Simulation summary

Formula & Symmetry & Case & Theory & Remark & Result & experiment \\
\hline
VPtHfTe$_6$ & P3m1, No. 156 & - & LDA & - & net magnetic moment 0.16 μB/atom & - \\
Ti4CN3 & C2/m & +2% biaxial strain in the (010) plane & GFN1-xTB (tight binding) & - & volume 9.6 Å³/atom & - \\
CuAu-ordered Ga$_{0.5}$In$_{0.5}$P & - & at a pressure of 1.5 GPa & r2SCAN & without LO-TO splitting & highest zone-center phonon frequency 353 cm-1 & Ga0.5In0.5P (alloy, F-43m) at ambient pressure: highest zone-centre phonon = 372 cm⁻¹ (infrared transmission) \\
ScYSi$_2$O$_7$ & C2, No. 5 & ε = +2% along [100], all other strain components zero & PBEsol & - & static dielectric constant 10.6 & - \\
MoReS3Se & Pm & +3% biaxial strain in the (001) plane & PBE+D3(BJ) & - & longest distance from S to its first shell of neighbours 2.465 Å; strain normal to the (001) plane -1.677 % & - \\
ordered CdS$_{0.75}$Se$_{0.25}$ & Cm, No. 8 & - & HSE06@PBE & - & calculated smallest direct gap 1.718 eV & - \\
BiTaBa$_6$Na$_2$O$_{12}$ & R$\bar{3}$, No. 148 & - & MACE-MPA-0+D3(BJ) (machine-learned potential) & - & formation energy -2.62 eV/atom & - \\
Ni$_9$PtFeMn & P4mm, No. 99 & - & SevenNet-0 (machine-learned potential) & - & volume 11.4 Å³/atom & - \\